| Crystal | Space group | System | observed | Functional | Remark | Result |
|---|---|---|---|---|---|---|
| PdCrO₂ | R3̄m | - | - | r2SCAN | - | isotropic shear modulus 72.2 GPa; isotropic Young's modulus 192 GPa; isotropic Poisson's ratio 0.331; elastic constant C11 257 GPa; elastic constant C12 106 GPa; elastic constant C13 138 GPa |
| L12 PdCu3 | Pm-3m | - | a = 3.662 Å (α', ordered Cu3Au type) | optB86b-vdW | - | lattice constant a 3.689 Å |
| NaAsS₂ | P2₁/c | structure relaxed at the r²SCAN level | band gap 2.23 eV | G0W0 from r2SCAN | - | calculated band gap 2.52 eV |
| hexagonal LuMnO₃ | P6₃cm | - | LuMnO3 (P63cm): smallest direct gap 1.5 eV (film, direct Tauc plot) | B3LYP | - | calculated least direct gap 2.92 eV |
| α-MnS | Fm3̄m | - | volume 17.82 Å³/atom (diffraction) | r2SCAN+D3 | D3 may have made this false | volume 16.9 Å³ per atom |
| anatase TiO₂ | I4₁/amd | - | a = 3.785, c = 9.513 Å (anatase, powder, diffraction database) | rev-vdW-DF2 | - | lattice constant a 3.793 Å; lattice constant c 9.571 Å |
| K₃B₆O₁₀Br | R3m | - | - | SCAN | - | formation energy -2.56 eV per atom |
| rutile-type RuO₂ | - | - | band gap 0 eV (rutile, metallic, no gap) | PBE0 | - | calculated band gap 1.46 eV |